crystal & symmetry & case & theory & remark & calculated band gap [eV] & lab value \\
\hline
MoW$_2$RuCN & Imm2 & - & HSE06 & - & 0.0 & - \\
Y$_2$SbO$_2$ & I4/mmm & - & LDA & - & 0.0 & - \\
PdSn$_2$ & Fm$\bar{3}$m & - & SCAN+rVV10 & - & 0.0 & PdSn2 (I41/acd): band gap = 0 eV (a metal, no gap) \\
HfSn$_2$S$_3$Se$_3$ & P3m1 & - & rVV10 & - & 0.5 & - \\
TiMn2Ga & Fm-3m & +1.2% biaxial strain in the (001) plane & r2SCAN & doubtful & 0.0 & - \\
Tl2HSI & P4mm & - & PBEsol & - & 1.1 & - \\
AuBS2 & P21 & on the lattice of AgBS2 & SCAN0 & - & 2.3 & - \\
MgCdZnS$_3$ & Cm & - & r2SCAN+D3(BJ) & - & 2.6 & - \\
Mg$_4$SnGe$_3$N$_8$ & P1 & - & HSE06 & - & 3.5 & - \\
Ge$_2$ZnS$_2$Te & P3m1 & at the lattice parameters of Ge$_2$SnS$_2$Te & HSEsol+SOC & - & 0.5 & - \\
CdAl$_2$Te$_2$Se$_2$ & C2 & - & HSE12 & - & 2.7 & - \\
KLaS$_2$ & R$\bar{3}$m & ε = +3% along [1$\bar{1}$00], all other strain components zero & HSE06 & - & 3.5 & KLaS2 (R-3m): band gap = 3.82 eV (doped, band edge in photoluminescence excitation) \\